First-principles data

We ran r²SCANh on MoBr3 (molybdenum(III) bromide) (space group Pmmn) and found that its calculated energy band gap is 2.97 eV. When Pb4V2O4(Se2O5)(SeO3)4 (space group Fdd2) is calculated with r²SCANh, the calculated energy band gap is 3.37 eV. We ran hybrid DFT (HSE06) on chalcopyrite CdSiAs2 (space group I-42d) and found that its calculated energy band gap is 1.47 eV. As measured, it has a band gap of 1.6 eV. We ran DFT (LDA) on Cs2MgSn3Se8 (space group P212121) and found that its calculated energy band gap is 0.95 eV. In the lab, it shows a band gap of 1.92 eV (orthorhombic). When CdCl2 (cadmium dichloride) (space group R-3m) (r2SCAN+rVV10 optimized structure) is calculated with an optimally tuned hybrid with spin-orbit coupling, the calculated energy band gap is 6.50 eV. In experiments on it, the band gap is 6.4 eV (single crystal, near-normal-incidence reflectance). We ran DFT (r2SCAN) on BaSi2O5 (space group Pnma) and found that its calculated energy band gap is 5.50 eV. We ran CAM-B3LYP on CdI2-type GeI2 (space group P-3m1) (on the r2SCAN+rVV10 structure) and found that its calculated energy band gap is 5.14 eV. In the lab, it shows a band gap of 2.59 eV (optical measurement). We ran DFT (PBEsol) on rhodochrosite (manganous carbonate) and found that its calculated energy band gap is 2.09 eV. We ran r²SCAN+D3 on Hg3AsS4Br (space group P6_3mc) and found that its calculated energy band gap is 1.75 eV. In the lab, it shows an optical gap of 2.43 eV (taken as an indirect gap, at room temperature, from a Tauc plot of absorption, on a single crystal). When vacancy-ordered double perovskite cesium hexabromostannate(IV) (r2SCAN+rVV10 optimized structure) is calculated with CAM-B3LYP, the calculated energy band gap is 5.03 eV. We ran DFT (PBEsol) on Mn4Nb2O9 (space group P-3c1) and found that its calculated energy band gap is 1.19 eV. We ran r²SCAN+D4 on CdI2-type TiCl2 (space group P-3m1) and found that its calculated energy band gap is 0.76 eV. When mullite-type Bi2Ga4O9 is calculated with r²SCAN0, the calculated energy band gap is 5.33 eV. In experiments on Bi2Ga4O9 (Pbam), the band gap is 2.75 eV (powder). When Cs2HgSn3S8 (space group P212121) (on the r2SCAN+rVV10 structure) is calculated with G0W0@r²SCAN, the calculated energy band gap is 3.08 eV. Experimentally, it has a band gap of 2.72 eV (orthorhombic). We ran B3LYP on Sm2Ti2O5S2 (space group I4/mmm) (remark: 4f levels left out) and found that its calculated energy band gap is 2.26 eV. Experimentally, Sm2Ti2O5S2 (I4/mmm) has a band gap of 2.0 eV (approximate value). When NdTe2 (neodymium ditelluride) (space group P4/nmm) is calculated with B3LYP (remark: 4f levels left out), the calculated energy band gap is 0.00 eV. In the lab, it shows a band gap of 0.48 eV. When cubic ferrous disulfide (structure from r2SCAN relaxation) is calculated with HISS, the calculated energy band gap is 3.01 eV. When β-uranic oxide is calculated with BEEF-vdW, the calculated energy band gap is 1.42 eV. When UO3 (P21) is measured, the band gap is 2.17 eV (experimental value quoted from Idriss). When monoclinic hafnium(IV) oxide (space group P2_1/c) (structure from r2SCAN relaxation) is calculated with DD-r²SCANH with spin-orbit coupling, the calculated energy band gap is 6.54 eV. As measured, it has a band gap of 5.7 eV (monoclinic). When InNbO4 (space group P2/c) is calculated with HSEsol, the calculated energy band gap is 4.91 eV. We ran HSE06+D3 on Ba2YInTe5 (space group Cmc2_1) and found that its calculated energy band gap is 1.39 eV. Experiment gives it a band gap of 1.36 eV (powder, diffuse reflectance). We ran PBE0 on monoclinic double perovskite strontium yttrium niobate and found that its calculated energy band gap is 5.70 eV. In the lab, it shows a band gap of 3.9 eV (powder, diffuse reflectance). When zinc-blende CuCl (space group F-43m) is calculated with DFT (r2SCAN), the calculated energy band gap is 0.96 eV. When CuCl (F-43m) is measured, the band gap is 3.4 eV (zincblende). We ran hybrid DFT (HSE06) on SnGeS3 (space group P2_1/c) and found that its calculated energy band gap is 2.55 eV. Measurements on SnGeS3 (P21/c) find a band gap of 2.23 eV. We ran hybrid DFT (HSE06) on zinc-blende gallium monoarsenide (structure from r2SCAN relaxation) and found that its calculated energy band gap is 1.33 eV. When GaAs (F-43m) is measured, the band gap is 1.43 eV (zincblende). We ran r²SCANh on cubic dirubidium sulfide and found that its calculated energy band gap is 2.92 eV. We ran r²SCAN, corrected for spin-orbit coupling on alpha-Bi2O2(SeO3) and found that its calculated energy band gap is 3.03 eV. When pseudowollastonite-type strontium metasilicate is calculated with r²SCAN+D3, the calculated energy band gap is 5.37 eV. When elpasolite caesium silver antimony chloride is calculated with HSEsol, the calculated energy band gap is 2.05 eV. We ran HSE06+D3 on B1 rubidium iodide and found that its calculated energy band gap is 5.02 eV. In the lab, RbI (Fm-3m) shows a band gap of 5.8 eV. We ran PBE0 on Ag3CuS2 (space group I41/amd) (on the r2SCAN structure) and found that its calculated energy band gap is 1.60 eV. When Ag3CuS2 (I41/amd) is measured, the band gap is 1.05 eV (room-temperature tetragonal, powder, 300 K, diffuse reflectance). We ran r²SCANh on Tl2Te (thallous telluride) (space group C2/c) and found that its calculated energy band gap is 1.20 eV.